Calculated properties

According to vdW-DF, a germanium-for-arsenic substitution in La2Ir4AsP3 in P-4m2, No. 115 (substituted fraction x = 1/4) has a density of states within about 0.4 eV of the Fermi level of 0.493 states/eV per atom.

According to HSE, the (110) surface of BaAg2SiSe2Te2 in Fmm2 (3.6 Å film) has a surface energy of 0.20 J/m².

At the HSE level, a film, in (100) orientation, of gallium antimonide (approximately 14 Å thick, with P on the outermost Sb sites) shows a calculated band gap of 0.00 eV.

According to GGA-PBEsol, an YAgSe2(001) slab in P212121, No. 19 (20.4 Å slab) has a surface energy of 0.53 J/m².

According to HISS, the (100) surface of AuIn8 in I4/mmm (4.9 Å film) has a calculated band gap of 0.00 eV.

At the r²SCAN level, PbCdOCl2 in P21/c, No. 14 shows an electron effective mass of 0.76 electron masses.

According to GGA-PBEsol, the (11-20) surface of PdNi in P3m1 (6.6 Å film) has a density of states within about 0.2 eV of the Fermi level of 1.606 states/eV per atom, a spin polarisation near the Fermi level of -65.46 % and a largest spin moment on one atom of 0.881 μB.

According to PET-OMAD-S (machine-learned potential), MgHf4In5 in P4/mmm, No. 123 has a formation energy of -0.19 eV per atom.

In the lab, Sr2Mn3As2O2 (I4/mmm) shows an ordered moment of 3.5 μB (for Mn, 4 K, neutron powder diffraction). At the HSE level, Sr2Mn3As2O2 in I4/mmm shows a density of states within about 0.2 eV of the Fermi level of 0.294 states/eV per atom, a spin polarisation near the Fermi level of -19.66 % and a largest spin moment on one atom of 3.865 μB.

At the DFT-LDA level, Ge2Si5C in Cm, No. 8 shows a density of states within about 0.4 eV of the Fermi level of 0.081 states/eV per atom.

According to EAM (force field), the (10-11) surface of Cu7Al6 in R-3m (4.1 Å film) has a surface energy of 1.39 J/m².

At the GGA-PBEsol level, a HfNi2Cu(100) slab in I4/mmm, No. 139 (7.5 Å slab) shows a density of states within about 0.2 eV of the Fermi level of 0.849 states/eV per atom.